First-principles data

GFN1-xTB (tight binding) predicts that rock-salt GaP (space group Fm-3m) (pressure: 1.5 GPa) has an average volume per atom of 18.3 Å3/atom. As measured, GaP (F-43m) at ambient pressure has a volume of 20.24 Å³/atom (diffraction). DFT-LDA gives SnSTe (space group P-6m2) an average volume per atom of 24.3 Å3/atom.